## KEuPSe4 (#11)
RPBE results
remark: in its own antiferromagnetic order
net magnetic moment μ: 0.00 μB per atom

## 1T-hafnium ditelluride (#164)
revPBE+D3 results
longitudinal wave velocity vl: 2.95 km/s
S-wave velocity VS: 1.83 km/s
Debye temperature (ΘD): 196 K

## zircon-type gadolinium vanadate
LAK results
single-crystal elastic constant C33: 307 GPa
single-crystal elastic constant C44: 46.6 GPa
single-crystal elastic constant C66: 17.0 GPa

## hcp erbium
DFT-r2SCAN results
remark: 4f moments left out
net magnetic moment μ: 0.60 μB per atom
expt.: saturation moment per atom = 9.1 μB (low-temperature saturation magnetization)